Computed values

r2SCAN run on monoclinic Pt₆SiGe₃ in C2/m, #12 finished: average volume per atom = 15.9 Å3/atom
PBEsol+D3(BJ) run on orthorhombic In₂SnPb in F222, #22 (remark: doubtful: it includes the strain energy of another functional's geometry) finished: energy relative to the composition-weighted average of InSn and InPb in their I41/amd forms = 5.399 meV/atom
DD-r²SCANH run on trigonal GaAl₃N₄ in P3m1, #156, +2.4% strain along [0001], no Poisson relaxation finished: calculated direct gap Eg,dir = 5.133 eV; vs experiment: Al0.75Ga0.25N (alloy, wurtzite, P63mc): band gap = 5.25 eV (film, 300 K, deep-UV photoluminescence)
HSE06 run on tetragonal TaW₂Ga in P4/mmm, #123 finished: electronic DOS in a window of about ±0.2 eV centered on the Fermi energy = 0.491 states/eV per atom, Fermi-surface average of vF = 3.710 10⁵ m/s, isotropic shear modulus μ (Hill approximation) = 111.4 GPa, Young's modulus E in the Hill approximation = 289.8 GPa, c11 = 337.5 GPa, c12 = 198.3 GPa
PET-OMAD-S (machine-learned potential) run on cubic ZrPtIn in F-43m, #216 finished: isotropic shear modulus μ (Hill approximation) = 23.72 GPa, Young's modulus E in the Hill approximation = 66.92 GPa, c11 = 169.3 GPa, c12 = 103.1 GPa, c44 = 18.93 GPa, Poisson's ratio (Hill) = 0.411
PBEsol run on tetragonal Na₂RaSiS₄ in I-42m, #121 finished: c13 = 22.44 GPa, c33 = 53.49 GPa, c44 = 15.12 GPa, Poisson's ratio (Hill) = 0.315, polycrystalline longitudinal sound velocity = 3.980 km/s, polycrystalline transverse sound velocity = 2.070 km/s
PBEsol run on orthorhombic KTaO₃ (KTO) in Cmmm, #65 (remark: doubtful) finished: lattice thermal conductivity at room temperature, averaged over x, y and z = 6.540 W m-1 K-1, average lattice thermal conductivity of the isotopically pure crystal at room temperature = 6.556 W m-1 K-1; vs experiment: KTaO3 (Pm-3m): thermal conductivity = 13.4 W/(m K) (300 K, 3-omega)
B1WC run on monoclinic Ag₂In₂TeSe₃ in C2, #5 finished: calculated band-gap energy = 0.82 eV
WC run on trigonal Ti₆In₂N in P-3m1, #164 finished: electronic DOS in a window of about ±0.2 eV centered on the Fermi energy = 1.236 states/eV per atom
HSE12 run on monoclinic NaH₂N in Cm, #8 finished: calculated band-gap energy = 3.76 eV
HSE06 run on monoclinic ZrSnTaSe₄Te₂ in Cm, #8 finished: average volume per atom = 30.1 Å3/atom
r2SCAN run on La2AlSi2 in Immm finished: average volume per atom = 23.6 Å3/atom